At the RPBE level, orthorhombic Ba$_2$ZrTiO$_6$ [Pmm2, no. 25] shows a calculated energy gap of 2.47 eV. In experiments on Ba2ZrTiO6 (alloy, Pm-3m), the band gap is 3.3 eV (diffuse reflectance).

According to PBE+D3(BJ), hexagonal MoSeTe [P$\bar{6}$m2, no. 187] (remark: doubtful) has an orientationally averaged electronic relative permittivity ε$_r$,∞ of 17.12 and a polarization-averaged long-wavelength refractive index of 4.137.

At the DFT-PBE level, trigonal Ga$_2$NP [P3m1, no. 156] shows a formation enthalpy of -0.18 eV/atom.

According to SCAN, a nanosheet of ordered In$_{0.5}$Ga$_{0.5}$S (remark: doubtful) has an E$_{vac}$ − E$_{CBM}$ of 4.12 eV.